Crystal & Space group & System & Theory & Result & experiment \\
\hline
Cd4Te3Se & P-43m & Bi substituting for Se, 1 in 4 & GGA-PBEsol & length of lattice vector a 6.422 Å; average bond length at the dopant site (4 nearest neighbors) 2.820 Å; relative change in volume per atom 1.405 % & - \\
Pb$_{2}$ZrTiO$_{4}$S$_{2}$ & I4mm & Br at the S position (next to 1 Zr), 1-in-6 replacement & DFT-LDA & length of lattice vector a 5.524 Å; cell length c 11.14 Å; average distance from the dopant site to its nearest neighbor 2.644 Å; relative change in volume per atom 1.229 % & - \\
MnCo$_{2}$Pd intermetallic & P4mm & - & GGA-PBE & length of lattice vector a 2.747 Å; cell length c 6.820 Å; density ρ 9.011 g/cm3; ⟨d$_{NN}$⟩ 2.507 Å; minimum nearest-neighbour distance 2.397 Å & - \\
GeSi$_{3}$ & Pm & Al at the Ge position (site 1 of 3), 1-in-6 replacement & GGA-PBEsol & length of lattice vector a 6.734 Å; lattice parameter b 3.886 Å; cell length c 9.579 Å; average bond length at the dopant site (4 nearest neighbors) 2.430 Å; relative change in volume per atom 0.602 % & - \\
Cd4SSeTe2 & R3m & - & r2SCAN meta-GGA & length of lattice vector a 4.444 Å; cell length c 43.56 Å; density ρ 5.454 g/cm3; ⟨d$_{NN}$⟩ 2.678 Å; minimum nearest-neighbour distance 2.553 Å & - \\
SnSb2Te4 & - & sheet, under +1% of biaxial strain in its plane & GGA-PBEsol & length of lattice vector a 4.322 Å; height difference Δz between the highest and lowest atoms 10.88 Å & - \\
FeAs2 & Pnnm & - & GGA-PBEsol & length of lattice vector a 5.244 Å; lattice parameter b 5.906 Å; cell length c 2.841 Å & a = 5.291, b = 5.987, c = 2.88 Å (powder XRD, on the paper's own axes) \\
MoTe$_{4}$Br & P$\bar{1}$ & P at the Te position (site 1 of 4), 1-in-16 replacement & r²SCAN+D3(BJ) & length of lattice vector a 6.875 Å; lattice parameter b 7.733 Å; cell length c 7.871 Å; average bond length at the dopant site (4 nearest neighbors) 2.648 Å; relative change in volume per atom -2.006 % & - \\